Simulation summary

Calculations on CsDyCdSe3 (cesium dysprosium cadmium selenide) (Cmcm, No. 63) with PBE0 yield a volume of 32.2 Å³/atom. In experiments on CsDyCdSe3 (Cmcm), the volume is 31.00 Å³/atom (153 K, diffraction). With rev-vdW-DF2, we obtain for VMoO5 (vanadium molybdenum oxide) (P4/n, No. 85) a volume of 13.6 Å³/atom. Measurements on it find a volume of 13.30 Å³/atom (diffraction).